With PBEsol, we obtain for triclinic Al₉Ga₃O₁₆N₂ (P1) (intermediate pair) an a-axis lattice constant of 6.444 Å, a lattice parameter b of 7.431 Å, a lattice parameter c of 7.473 Å and a closest separation of the N atom pair of 3.694 Å.

With r2SCAN, we obtain for hexagonal MoW₂N₃(11-20) surface (P-6m2) (4.3-Å-thick slab) (remark: doubtful: it includes the strain energy of another functional's geometry) an E_surf of 2.1 J/m2.

Calculations on a two-dimensional crystal of orthorhombic InBr (Cmcm) (3-layer slab) with PBE0@PBE yield a theoretical Eg of 2.4 eV. Experiment gives InBr (Cmcm) a band gap of 2.13 eV (an indirect exciton gap, at 2 K, by wavelength-modulated absorption, on a single crystal).

With HSE06, we obtain for rhombohedral AlYN₂(11-20) surface (R-3m) (8.0-Å-thick slab) an electron affinity χ of 1.8 eV.

Calculations on the (11-20) surface of GaAlBi2 (P3m1) (11.2 Å film) with PBE (remark: doubtful: it includes the strain energy of another functional's geometry) yield an E_surf of 0.3 J/m2.

Calculations on tetragonal GaAlCdSe₄ (I-4) with PET-OMAD-S+D3(BJ) (machine-learned potential) yield a mean atomic volume of 24 Å³/atom.

Calculations on Hf3S3Te2Se (P31m) with optB88-vdW (remark: doubtful: it includes the strain energy of another functional's geometry) yield a mixing energy relative to HfSSe and HfSTe in the P3m1 structure of 1.736 meV atom⁻¹.

With MS2, we obtain for trigonal Mo₂Nb(10-10) surface (P-3m1) (13.1-Å-thick slab) (remark: doubtful: the cells may differ in a second way, such as a distortion that only some of them made, so their differences needn't come from the stated change) a N(E) within ~0.2 eV of EF of 0.888 states/eV per atom.

Calculations on a two-dimensional crystal of monoclinic Sn₂TiS₄Se₂ (Cm) (2-layer slab) with PBE+D3(BJ) yield a mean nearest-neighbour (NN) spacing of 2.524 Å, a vertical height h between the lowest and highest atoms of 9.035 Å and an average layer-to-layer distance of 5.859 Å.

Calculations on antifluorite Li₂S(110) surface (4.0-Å-thick slab) with r2SCAN yield an E_surf of 0.6 J/m2.

Calculations on rhombohedral NbTaCN(11-20) surface (R-3m) (7.8-Å-thick slab) with PET-OMAD-S (machine-learned potential) yield an E_surf of 3.0 J/m2.

With r2SCAN, we obtain for beta′-MoO₃ an E_f of -2.1 eV per atom. Experiment gives MoO3 (Pnma) a formation enthalpy of -756 kJ/mol (298 K).